Ta₂PdS₂Se₄ (Cm, No. 8), sheet, 2 monolayers by PBE+D3(BJ) → mean distance to the nearest neighbour 2.476 Å, height between the outermost atoms 9.708 Å, mean spacing of the layers 5.977 Å
face-centered cubic Au(110), 13.0 Å thick by PBEsol → density of states within about 0.2 eV of the Fermi level 0.277 states/eV per atom
TaNbP2 (Imm2), Ti substituting for Ta, 20% Ti by PBEsol → lattice constant a 3.305 Å, lattice constant b 3.319 Å, lattice constant c 11.27 Å, mean distance from the doped site to its 6 nearest neighbours 2.495 Å, change in volume per atom -0.330 %
GeSi₃ (R3m, No. 160), neutral Si vacancy (V_Si) (next to 3 Ge and 1 Si), +1% equibiaxial strain in (0001) ∥ cubic {111}, supercell size: 52 atoms by PBE → largest spin moment on one atom 0.000 μB
Cd₂AsBr (R3m, No. 160) by LDA (remark: doubtful: it includes the strain energy of another functional's geometry) → energy of formation -0.32 eV/atom
CaBa(110) (Pm3̄m, No. 221), 9.8 Å thick by PBEsol → density of states within about 0.2 eV of the Fermi level 1.664 states/eV per atom
BiTeI (P3m1, No. 156), sheet, layer number N = 1 by LDA (remark: doubtful) → ionization energy 5.70 eV
NiFeB₂ (Pmn2₁, No. 31), neutral Fe vacancy (V_Fe), 32-atom supercell, referenced to the pure elements by r2SCAN (remark: doubtful: it includes the strain energy of another functional's geometry) → defect formation energy 1.22 eV
CoRh, (100) film, approximately 8 Å in thickness, {0001}-oriented with respect to the parent hexagonal axes by PBE → net moment 1.24 μB/atom
InLaSr₂ (Fm3̄m, No. 225) by PBE → density 4.655 g/cm³, mean distance to the nearest neighbour 3.676 Å, lattice constant a 8.490 Å, mean distance from Sr to its 8 nearest neighbours 3.676 Å, mean distance from La to its 8 nearest neighbours 3.676 Å
GeSi₅N₈ (Pm, No. 6), In atom occupying a Si lattice site (In_Si) (site 1 of 5), substitution level 1/10 by PBEsol → lattice constant a 7.908 Å, lattice constant b 2.996 Å, lattice constant c 7.852 Å, mean distance from the doped site to its 4 nearest neighbours 2.008 Å, change in volume per atom 4.766 %
Ga3PSb2 (P3m1) by PBEsol → lattice constant a 4.168 Å, lattice constant c 10.23 Å
MoW₂S₆ (Cm, No. 8) by LDA → theoretical smallest direct gap 1.503 eV
β-GaSe, sheet, 2 monolayers by HSE06@PBE → theoretical band gap 2.26 eV; vs expt.: GaSe (P63/mmc): band gap 2.3 eV (film, 3 layers, 77 K, scanning tunnelling spectroscopy)
NbGaO₄(010) (Cmmm, No. 65), 6.7 Å thick by HSE06@PBE → electron affinity 3.64 eV
In (I4/mmm, No. 139) by r2SCAN → density 7.237 g/cm³, mean distance to the nearest neighbour 3.307 Å; vs expt.: density 7.31 g/cm³ (A6, 298 K)
L12 Co₃Ta (Pm3̄m, No. 221), neutral Ta vacancy (V_Ta), periodic cell with 32 atoms by PBEsol → density of states within about 0.4 eV of the Fermi level 1.083 states/eV per atom, spin polarisation near the Fermi level -45.34 %, net spin moment of the cell 17.48 μB, largest spin moment on one atom 1.040 μB
NiCo₃Si₈ (Pmmm, No. 47), Pt atom occupying a Co lattice site (Pt_Co) (site 2 of 2), substitution level 1/6 by revTPSS → density of states within about 0.4 eV of the Fermi level 0.219 states/eV per atom
AlInNSb (P3m1, No. 156) by PBE → density of states within about 0.2 eV of the Fermi level 0.229 states/eV per atom
Sc₂Ge₂S₅ (P3̄m1, No. 164), sheet, layer number N = 1 by rev-vdW-DF2 → hole mass (harmonic mean over directions) 1.238 m_e
VAlSb (P3112) by PET-OMat-S (machine-learned potential) → volume 17.0 Å³/atom
cristobalite-type GeO₂(001) (P4₁2₁2, No. 92), 7.3 Å thick by HSE06@PBE → ionization energy 9.52 eV
alpha-SnSe (Pnma, No. 62), sheet, layer number N = 1 by HSE06@PBE (remark: doubtful: the k-points may have missed a band edge, or a crossing of bands) → electron affinity 3.14 eV; vs expt.: SnSe (orthorhombic (GeS-type, Pnma)): electron affinity 4.03 eV ((100) face, photoemission plus optical absorption)
HInO₂(100) (Pmn2₁, No. 31), 6.7 Å thick by PBE0@PBE → theoretical band gap 4.07 eV; vs expt.: HInO2 (Pmn21): optical gap 3.7 eV (at an unstated temperature, by diffuse reflectance, on a powder)
MgGeN₂ (R3m, No. 160) by r2SCAN+D3(BJ) (remark: doubtful) → hole mass (harmonic mean over directions) 0.580 m_e
AlGaSc₂N₄ (P3m1, No. 156), neutral N vacancy (V_N) (next to 4 Sc), periodic cell with 32 atoms by PBEsol (remark: doubtful) → net spin moment of the cell 0.998 μB
Li2CdSiGe2 (R3m), neutral Si vacancy, 24-atom cell, from the pure elements by PBE → defect formation energy 0.27 eV
Al₃In₃P₅As (P1, No. 1) by PBE → theoretical band gap 1.22 eV
Bi₂S₃, sheet by PBE0@PBE → ionization energy 7.23 eV
CuAu I, Ag atom occupying a Cu lattice site (Ag_Cu), with 25% silver by PBE → density of states within about 0.4 eV of the Fermi level 0.277 states/eV per atom
BiNaS₂(112̄0) (R3̄m, No. 166), 6.0 Å thick by PBE → ionization energy 4.46 eV
Nb₂Zr₄CN₅ (P3m1, No. 156), long dopant–dopant distance by LDA (VWN) (remark: doubtful: it includes the strain energy of another functional's geometry) → interaction energy of the pair (negative for attraction) -0.450 eV